DFT results

Na2MgCrO4 [Pc] | r2SCAN+U | theoretical VBM–CBM gap 2.21 eV
Ir2S3 [Pbcn] | DFT-HSE06 | theoretical VBM–CBM gap 1.78 eV
ScCuZnAsP [P3m1] | DFT-HSE06 | theoretical VBM–CBM gap 0.27 eV
Cd2Te3I4 [P-3m1] | r2SCAN+D4 | theoretical VBM–CBM gap 0.79 eV
Li2Sc2HfC2O2 [R-3m] | DFT-r2SCAN | theoretical VBM–CBM gap 0.00 eV
K2Sb4S7 [C2/c] | DFT-HSE06 | theoretical VBM–CBM gap 2.08 eV
Zr3SnO8 [Pc] | DFT-HSE06 | theoretical VBM–CBM gap 5.13 eV
ordered In2Te3.5Se1.5 [Pm] | G0W0 with spin-orbit coupling | theoretical VBM–CBM gap 1.17 eV
ReIrGeSi2 [Pbcn] | DFT-HSE06 | theoretical VBM–CBM gap 0.80 eV
2H-MoTe2 [P63/mmc] | evGW0 | theoretical VBM–CBM gap 1.08 eV [experiment: band gap 0.83 eV (2H hexagonal)]
CsHgAlSe3 [P21/c] | DFT-HSE06 | theoretical VBM–CBM gap 2.94 eV
pyrite-type SnO2 [Pa-3] | DFT-HSE06 | theoretical VBM–CBM gap 2.68 eV [experiment: SnO2 (rutile, P42/mnm): band gap 3.59 eV]
CsZn2AlTe4 [Ama2] | HSEsol | theoretical VBM–CBM gap 2.29 eV
InAl4N5 [I-4] | DFT-HSE06 | theoretical VBM–CBM gap 4.15 eV [experiment: Al0.8In0.2N (alloy, P63mc): band gap 4.44 eV (film, in the basal plane, 300 K, spectroscopic ellipsometry)]
MgCd2Sb2 [P-3m1] | DFT-HSE06 | theoretical VBM–CBM gap 0.00 eV
Nd3Ni2TaO9 [P21/c] | r2SCAN+U (remark: 4f levels left out) | theoretical VBM–CBM gap 3.51 eV
Rb4SnO4 [P212121], start: r²SCAN | GW (G0W0 from r2SCAN) | theoretical VBM–CBM gap 4.82 eV
Sr2MgTeO6 [R-3] | DFT-HSE06 | theoretical VBM–CBM gap 4.60 eV
AcScO3 [R-3c] | r2SCANh | theoretical VBM–CBM gap 5.54 eV
CsScO2 [Pbca] | DFT-HSE06 | theoretical VBM–CBM gap 5.50 eV
(S12)(CO2) [R-3m] | HSE06+D3 | theoretical VBM–CBM gap 3.48 eV
Mg2SnTa2O9 [R-3c] | DFT-HSE06 | theoretical VBM–CBM gap 5.46 eV
Pd2HfS6 [P-3m1] | r2SCAN+rVV10 | theoretical VBM–CBM gap 0.66 eV
ZnGa2Ge2O8 [Cmce] | DFT-HSE06 | theoretical VBM–CBM gap 3.64 eV
Nd3CuO [Cmcm] | DFT-r2SCAN (remark: 4f levels left out) | theoretical VBM–CBM gap 0.00 eV
Be2PoTe [P-4m2] | r2SCAN+rVV10 | theoretical VBM–CBM gap 1.72 eV
LaTaO4 [Pbca] | DFT-HSE06 | theoretical VBM–CBM gap 4.76 eV
CaCdO2 [Fd-3m] | DFT-HSE06 | theoretical VBM–CBM gap 3.41 eV [experiment: Cd0.5Ca0.5O (alloy, Fm-3m): optical gap 2.83 eV]
ordered Hf0.5Zr0.5S3 [Pm] | DFT-HSE06 | theoretical VBM–CBM gap 1.96 eV
Li2MgNb4O8 [P2/m] | DFT-r2SCAN | theoretical VBM–CBM gap 1.72 eV
K2AgGaAs2 [Ibam] | DD-r2SCANH with spin-orbit coupling | theoretical VBM–CBM gap 1.39 eV
TlGeTaO5 [C2/c] | DFT-HSE06 | theoretical VBM–CBM gap 2.72 eV